{"formula": "orthorhombic AlScGa₄Y₂N₈", "sg": "Amm2", "case": "-3% uniaxial strain parallel to [001]", "xc": "HSE06+BSE", "reflectance at 589 nm [%]": 19.97, "refractive index at 589 nm": 2.616}
{"formula": "tetragonal PbHgBeSe₄", "sg": "I4̄", "xc": "MN15-L", "conduction-band effective mass [m_e]": 0.10}
{"formula": "wurtzstannite CdCu₂GeS₄", "case": "-0.8% uniaxial strain parallel to [001]", "xc": "sX-LDA", "calculated E_gap [eV]": 1.83, "experiment": "unstrained CdCu2GeS4 (Pmn21): band gap = 2.04 eV (powder, external quantum efficiency edge)"}
{"formula": "hexagonal Zr₂Hf₂C₂SeS", "sg": "P6̄m2", "case": "ordered, space group P6̄m2, 32% unlike pairs", "xc": "PBEsol", "density of states within about 0.4 eV of the Fermi energy [states/eV per atom]": 0.199}
{"formula": "cubic CrSi", "sg": "P2₁3", "case": "-4.5% strain along the [110] axis, no transverse cell relaxation", "xc": "r2SCAN", "calculated E_gap [eV]": 0.00, "experiment": "unstrained CrSi (P213): band gap = 0 eV (metallic, no gap)"}
{"formula": "tetragonal IrCrHf₂", "sg": "P4/mmm", "xc": "PBEsol", "remark": "without LO-TO splitting", "maximum zone-center phonon frequency (no LO-TO splitting) [cm⁻¹]": 238}
{"formula": "trigonal Al₆Cu₂CoIr", "sg": "P3̄m1", "case": "ordered, space group P3̄m1, 0% unlike pairs", "xc": "HSE06", "remark": "doubtful: it includes the strain energy of another functional's geometry", "ΔE relative to the P3m1 configuration [meV/atom]": -1.113}
{"formula": "rhombohedral Mn₁₂Si₅", "sg": "R32", "xc": "r2SCAN", "remark": "doubtful", "density of states within about 0.4 eV of the Fermi energy [states/eV per atom]": 0.702, "degree of spin polarisation around E_F [%]": -1.82, "largest single-site spin moment (m_max) [μ_B]": 2.723}